compound & symmetry & case & expt. & theory & remark & result \\
\hline
MnPd4Al3 & R-3m & V_Al^× & - & r2SCAN & - & change of the net moment by a vacancy -0.10 μB \\
tausonite (STO) & - & - & band gap = 3.2 eV (298 K) & HSE06 & - & theoretical band gap 3.36 eV \\
dihafnium nitride & P42/mnm & single copper impurity atom & - & r2SCAN & - & heat of solution of Cu 2.10 eV; heat of solution of Cu at saturation 2.64 eV; change of volume by one atom of Cu 17.2 Å³; excess of the heat at saturation over that from the element 0.54 eV \\
Hf4ON & P21/c & - & - & r2SCAN & - & density 13.49 g/cm³; energy above competing phases 41 meV/atom; cohesive energy 7.13 eV/atom; states at Fermi level 0.43 per eV per atom \\
Pd3Se4 & Fd-3m & (111) face & - & r2SCAN & - & work function 4.99 eV \\
Mg2CdZn2Se5 & Imm2 & (010) surface & - & r2SCAN & - & surface energy 0.41 J/m2 \\
Heusler LuCu2In & Fm-3m & - & volume = 17.24 Å³/atom (diffraction) & PBEsol & - & volume 16.8 Å³/atom \\
MgHg3Te4 & I-42m & - & - & r2SCAN & - & electronic permittivity by r2SCAN 10.46 \\
Mn2ScO4 & Imma & - & - & r2SCAN & - & formation energy -2.66 eV/atom \\
InIr2O6 & P21/m & - & - & SCAN & - & volume 11.4 Å³/atom \\
antifluorite K2O & Fm-3m & - & - & RPA on RPBE's orbitals, for r2SCAN's lowest face & - & surface energy by the RPA 0.25 J/m² \\
ordered Ta1.5Nb0.5Se & P4mm & - & - & r2SCAN+rVV10 & - & density 11.65 g/cm³; energy above competing phases 7 meV/atom; cohesive energy 6.78 eV/atom; states at Fermi level 0.58 per eV per atom \\
Y2NiGe & Amm2 & - & - & r2SCAN & - & theoretical band gap 0.00 eV \\
zirconium diselenide & P-3m1 & N_i & - & a hydrogen-like model (on r2SCAN+rVV10's band mass) & a hydrogen-like estimate & defect's acceptor level, above the valence-band top 0.01 eV; defect's deepest level, from the nearer band edge 0.01 eV \\
stannite CuZn2GaS4 & - & - & - & r2SCAN+rVV10 & - & elongation of the equilibrium shape 1.06; flatness of the equilibrium shape 1; share of the equilibrium shape on its main form of face 55.1 %; mean surface energy of the equilibrium shape 0.74 J/m²; formation energy of a 5 nm particle -0.730 eV per atom; sphericity of the equilibrium shape 0.92 \\
ScWN3 & R3c & - & - & DD-RSH-CAM with spin-orbit coupling & - & theoretical band gap 2.26 eV \\